Simulation summary

InTe, sheet / LDA / lowest optical phonon at the zone centre (negative if imaginary) 32.19 cm⁻¹
CsCl-type VFe / vdW-DF-cx / elastic constant C12 217.3 GPa / elastic constant C44 88.81 GPa / largest spin moment on one atom 0.881 μB / Poisson's ratio (Hill average) 0.375 / longitudinal speed of sound in a polycrystal 6.618 km/s / transverse speed of sound in a polycrystal 2.957 km/s; vs experiment: ordered moment 1.14 μB (CsCl type, ordered, for Fe, approximate, derived from sublattice moments of 80% ordered sample)
ScVH2 in Pmmm / PET-MAD-S 1.6 (machine-learned potential) / volume 10.3 Å³/atom
trigonal ordered InP0.5Sb0.5 in P3m1, P3m1-ordered, unlike-pair fraction 12% / PET-OMat-S (machine-learned potential) / volume 31.3 Å³/atom
tetragonal CrTeO6 in P4mm / PBEsol / volume 12.9 Å³/atom
cubic K3W4O12 in Im-3m, uniaxially strained by -1% along [001] / PBEsol / density 7.443 g/cm³ / mean distance to the nearest neighbour 2.060 Å / shortest distance from O to its first shell of neighbours 1.924 Å / longest distance from O to its first shell of neighbours 1.946 Å / mean transverse strain 0.136 %
RbN3 in P4/mmm / PET-OMAD-S (machine-learned potential) / lowest optical phonon at the zone centre (negative if imaginary) 100.2 cm⁻¹
monoclinic MnFeAlSb in P21, uniaxially strained by +3% along [001] / SevenNet-0 (machine-learned potential) / volume 14.8 Å³/atom
cubic IrCoAl2 in Fm-3m, uniaxially strained by -1% along [111] / PBEsol / volume 12.4 Å³/atom
monoclinic CsLuS2O8 in C2/m, +1.5% biaxial strain in (100), no Poisson relaxation / PBE / mean electron mass 0.53 m_e
Au in Fm-3m / PBEsol / volume 17.3 Å³/atom; vs experiment: volume 16.88 Å³/atom (293 K, diffraction)
trigonal ZrNbCN in P3m1 / PET-OMat-S (machine-learned potential) / bulk modulus 244 GPa